Simulation summary

hexagonal diamond Si (space group #194) by r2SCAN meta-GGA -> calculated band gap 0.64 eV; vs experimental value: band gap 1.2 eV (4-layer polytype, optical transmission)
BaSrTi2O6 (space group #225) by r2SCAN+rVV10 -> calculated band gap 2.14 eV; vs experimental value: Ba0.5Sr0.5TiO3 (alloy, Pm-3m): optical gap 3.05 eV (film, spin-coated at 5500 rpm on Si, annealed at 850 C, Tauc plot from reflectance)
TaW3S7Se (space group #156) by rev-vdW-DF2 -> calculated band gap 0.00 eV
Hg2SO4 (space group #13), -3% biaxial strain in the (001) plane by vdW-DF2 -> calculated band gap 1.47 eV
Sc4In3YN8 (space group #6) by r2SCAN meta-GGA -> calculated band gap 1.36 eV
KNaBi2O6 (space group R3) by PBE0 -> calculated band gap 3.01 eV
Sr2FeI6 (space group Fm-3m), at 6 GPa by DFT (PBEsol) -> calculated band gap 0.40 eV
SnSi4C2Ge3 (space group #160) by r2SCAN meta-GGA -> calculated band gap 0.00 eV
Sr2ZnMoO6 (space group Fm-3m) by HSE03 -> calculated band gap 3.22 eV; vs experimental value: Sr2ZnMoO6 (I4/m): band gap 2.7 eV (powder, diffuse reflectance)
Mo2S3Se (space group R3m), -3% biaxial strain in the (0001) plane, other dimensions held by GFN1-xTB (tight binding) (remark: doubtful: it relaxed to a cell whose proportions differ from the given one's by over 8%) -> calculated band gap 1.18 eV; vs experimental value: Mo2S3Se (alloy, P63/mmc): optical gap 1.79 eV (1 layer, photoluminescence)
Ba (space group P63/mmc) by DFT-LDA -> calculated band gap 0.00 eV; vs experimental value: Ba (bcc, Im-3m): band gap 0 eV (a metal, no gap)
Hf2SSeTe2 (space group #8), -3% biaxial strain in the (100) plane by PBE+D3(BJ) -> calculated band gap 0.00 eV